Computed values

As measured, SiC (P63mc) has a = 3.08 Å (2H, approximate value). Calculations on 2H-SiC (P63mc) with PBEsol yield a lattice constant a of 3.075 Å and a lattice constant c of 5.047 Å.
Measurements on SrF2 (fluorite, Fm-3m) find a surface energy of 0.42 J/m² (controlled cleavage). Calculations on the (110) surface of cubic SrF2 (Fm-3m) (film 10.2 angstroms in thickness) with PBE (remark: doubtful: it includes the strain energy of another functional's geometry) yield a surface energy of 0.53 J/m2.
Calculations on monoclinic Sc3YAl2N6 (C2) with PET-OMat-S+D3(BJ) (machine-learned potential) yield a formation energy of -1.71 eV/atom.
Calculations on rhombohedral NiAl (R-3m) ((0001) biaxial strain ε = +1.6% (a {111} plane of the underlying cubic structure)) with PBEsol yield a density of states within about 0.4 eV of the Fermi level of 0.494 states/eV per atom.
With PBEsol+D3(BJ), we obtain for a nanosheet of tetragonal CuInTe2 (P-4m2) (1 ML) an ionization energy of 4.48 eV.
With PBE, we obtain for a neutral missing Sn atom (v_Sn) (next to 1 Ge and 3 Sn) in cubic GeSn7 (P-43m) (simulation box of 32 atoms) a mean outward shift of the defect site's first shell of neighbours of -0.549 Å and a largest shift of a host atom of 0.600 Å.
Calculations on a (100) film of TaW (about 11 Å thick, with Ti for the outermost Ta) with PBE yield a work function of 3.78 eV.
With PBEsol+SOC, we obtain for the (100) surface of Pt2GeSi (Pmn21) (7.3 Å film) a work function of 4.76 eV.
Calculations on a nanosheet of hexagonal TaTe2 (P6_3mc) (1 ML) with LDA (remark: doubtful: it includes the strain energy of another functional's geometry) yield a formation energy of -0.18 eV/atom.
Calculations on a sheet of SnSiS2Te2 with vdW-DF-C09 (remark: doubtful) yield a work function of 4.71 eV.
With PBEsol, we obtain for monoclinic CsRbK2Se6 (Cm) a volume of 31.6 Å³/atom.
With r²SCAN, we obtain for Sb on the Ge site (Sb_Ge) (site 1 of 2) in orthorhombic GeSe2 (Fdd2) (doped with 16.7% antimony) a net spin moment of the cell of 1 μB and a largest spin moment on one atom of 0.218 μB.
With r²SCAN, we obtain for In substituting for Al in SrAlSi (P-6m2) (1 in 8) a density of states within about 0.4 eV of the Fermi level of 0.360 states/eV per atom.
Calculations on a nanosheet of monoclinic Ta2PdS6 (C2/m) (2-layer slab) with rev-vdW-DF2 yield a density of states within about 0.2 eV of the Fermi level of 0.137 states/eV per atom.
With vdW-DF-C09, we obtain for a nanosheet of trigonal BiVC2 (P3m1) (2-layer slab) (remark: doubtful) a cleavage energy of 0.51 J/m2.
Calculations on the (010) surface of TiVO4 (Cmmm) (9.7 Å film) with LDA yield a mean distance to the nearest neighbour of 1.858 Å, a distance between the film's outermost nuclei of 8.784 Å and a shortest distance between two atoms of 1.766 Å.
Calculations on S substituting for N (site 1 of 8) in Ge3Si3N8 (Cc) (1 in 16) with PBE yield a lattice constant a of 8.211 Å, a lattice constant b of 14.17 Å, a lattice constant c of 5.909 Å, a mean distance from the doped site to its 3 nearest neighbours of 2.222 Å and a change in volume per atom of 4.861 %.
With r²SCAN+D3(BJ), we obtain for rhombohedral KRb3Se2Br6Cl6 (R3m) (remark: doubtful) a hole mass (harmonic mean over directions) of 2.294 m_e.
With TPSS, we obtain for hexagonal VN (P6_3/mmc) a density of states within about 0.4 eV of the Fermi level of 0.347 states/eV per atom.
When BN (cubic, F-43m) is measured, the electron affinity is -0.3 eV. With LDA, we obtain for a nanosheet of hexagonal BN (P-6m2) (4-layer slab) (remark: doubtful) an electron affinity of 2.00 eV.
With PBE, we obtain for the (10-10) surface of rhombohedral GaAl (R-3m) (film 6.7 angstroms in thickness) a mean distance to the nearest neighbour of 2.840 Å, a distance between the film's outermost nuclei of 5.768 Å and a shortest distance between two atoms of 2.807 Å.
Calculations on the (11-20) surface of trigonal K2PtC2 (P-3m1) (film 12.7 angstroms in thickness) with r²SCAN yield a surface energy of 0.46 J/m2.
Calculations on a nanosheet of AlPN2 with PBE+D3(BJ) yield a computed widest gap near the Fermi level of 1.567 eV and a computed gap between filled and empty levels of 1.567 eV.
With PBE, we obtain for the (001) surface of monoclinic Ga2O3 (film 11.4 angstroms in thickness) an ionization energy of 6.78 eV.
Calculations on cubic Ga4SbP3 (P-43m) with PET-MAD-S 1.6 (machine-learned potential) yield a formation energy of -0.38 eV/atom.
With PBE+D3(BJ), we obtain for monoclinic BiSbTe3 (Cm) a lattice constant a of 20.22 Å, a lattice constant b of 4.328 Å, a lattice constant c of 14.17 Å, a density of 7.277 g/cm³, a mean distance to the nearest neighbour of 3.051 Å and a β of the conventional cell of 128.0 °.
With PBE+D3(BJ), we obtain for a nanosheet of trigonal InGaO2 (P3m1) (2-layer slab) a density of states within about 0.2 eV of the Fermi level of 0.125 states/eV per atom.
With PBE+D3(BJ), we obtain for triclinic TeSe5 (P1) a highest zone-centre vibration of the computed cell of 206.8 cm⁻¹ and an energy of mixing from Te and Se in the P3121 structure of -2.303 meV/atom.
Measurements on WSSe (P3m1) find an optical gap of 1.84 eV (film, 1 layer, photoluminescence band centre). With HSE06@PBE, we obtain for Te substituting for Se (site 2 of 2) in WSSe (P-6m2) (1 in 16) a computed widest gap near the Fermi level of 1.133 eV and a computed gap between filled and empty levels of 1.133 eV.
Calculations on Sb on the Si site (Sb_Si) in monoclinic LuScSi2O7 (C2) (1/8 substitution) with r²SCAN yield a computed gap between filled and empty levels of 0.875 eV.
With LDA, we obtain for a neutral missing O atom (v_O) (site 4 of 4) in trigonal CdZn3O4 (P3m1) (32-site supercell, all Δμ = 0 relative to the elemental phases) (remark: doubtful: it includes the strain energy of another functional's geometry) a formation energy of 4.83 eV.
With PBE+rVV10L, we obtain for In on the Mo site (In_Mo) (next to 4 S and 2 Se) in a sheet of Mo2SeS3 (doped with 25% indium) a work function of 5.45 eV.